MEAM (force field) gives Cu in Fm-3m a bulk modulus K of 142 GPa. In experiments on it, the bulk modulus is 140 GPa (293 K, soft).
DFT-PBE predicts that BaSrZr2O6 in P4/mmm has an atomic volume of 15 Å3/atom.
PET-OMAD-S (machine-learned potential) predicts that Cs2PbF6 in Fm-3m (at 2 GPa) has an atomic volume of 20 Å3/atom.
PBE+U gives Na2Mn6AgO12 in P-3 a cell length a of 9.389 Å and a cell parameter along the c axis of 2.948 Å.
WC predicts that Co8SiGe3 in P-6m2 (under an applied pressure of 2.5 GPa) has an electronic DOS in a window of about ±0.4 eV centered on the Fermi energy of 1.238 states/eV per atom.
DFT (LDA) predicts that MoPF in P-6m2 has a magnetization M of 0.0 μ_B/atom.
AM05 gives In4O4SeS in P-6m2 (ε_biax = -0.5% in the (0001) plane) an atomic volume of 16 Å3/atom.
rev-vdW-DF2 predicts that CdI2-type HfSe2 (ε_biax = -3% in the (0001) plane) has a min. optical phonon freq. at Γ (imag. as negative) of 95.23 cm⁻¹.
DFT-PBEsol predicts that LuF3 in P-3m1 (at 4 GPa) has a min. optical phonon freq. at Γ (imag. as negative) of 143.7 cm⁻¹, an average high-frequency dielectric constant of 2.439, a n_∞ (orientational average) of 1.562 and a double refraction (n_e − n_o) of 0.006. Experiment gives LuF3 (Pnma) at ambient pressure an electronic permittivity of 2.367 (along b, 295 K, polarized infrared reflectance) and a refractive index of 1.525 (at 589 nm).
DFT-PBEsol gives Hf3TiN2 in Amm2 (uniaxially strained by -1.2% along [001]) a cell length a of 3.182 Å, a b of 7.517 Å, a cell parameter along the c axis of 7.134 Å, a density of 11.90 g cm⁻³, an average nearest-neighbor distance of 2.137 Å and a minimum first-shell coordination distance d_min of N of 2.072 Å.
WC predicts that Sn2ZrTiO6 in P4/mmm (under an applied pressure of 8 GPa) has a calculated E_g of 1.1 eV.
GFN1-xTB (tight binding) gives Sn3GeSi2 in P3m1 (-1% biaxial strain in the (10-10) plane) a ΔE vs. the undeformed cell of 1.639 meV/atom and an average in-plane stress (tensile positive) of -0.911 GPa.
DFT-PBE gives Cu2NI in P-4m2 a density of 5.537 g cm⁻³, an average nearest-neighbor distance of 2.151 Å, a cell length a of 3.681 Å, a cell parameter along the c axis of 5.932 Å and an average distance from the I site to its 4 nearest neighbors of 3.070 Å.
DFT-PBEsol gives YPt2InP in P4/nmm (at 10 GPa) a cell length a of 4.257 Å, a cell parameter along the c axis of 9.897 Å, a density of 11.57 g cm⁻³, an average nearest-neighbor distance of 2.578 Å, a minimum first-shell coordination distance d_min of Pt of 2.313 Å and a distance from Pt to its farthest first-shell neighbor of 2.604 Å.
SevenNet-l3i5 (machine-learned potential) gives MnGeO4 in Cmmm (remark: not the ground state) an arithmetic mean of the Voigt and Reuss shear moduli of 101.7 GPa and a polycrystalline Young's modulus (Hill) of 265.7 GPa.
DFT-PBE predicts that a two-dimensional structure of WMoTe4 (+6% uniaxial strain along the shortest lattice vector, other dimensions fixed) has an E_vac − E_VBM of 4.9 eV.